[GGA-PBE] orthorhombic Lu1 Rb1 Se1 Te1 (space group Pmm2) (remark: doubtful): hole mass (harmonic mean over directions) = 0.921 m_e
[PET-OMat-S (machine-learned potential)] trigonal Cd2 Sb2 Sr1 (space group P-3m1): volume = 31.5 Å³/atom [experiment: volume 30.04 Å³/atom (diffraction)]
[PET-MAD-S 1.6 (machine-learned potential)] orthorhombic Mn1 P2 V1 (space group Pmn21), -3% uniaxial strain along [100]: energy relative to the unstrained cell = 9.643 meV/atom, uniaxial stress, positive in tension = -8.620 GPa
[r²SCAN] Al4Sb3As (space group P-43m): formation energy = -0.32 eV/atom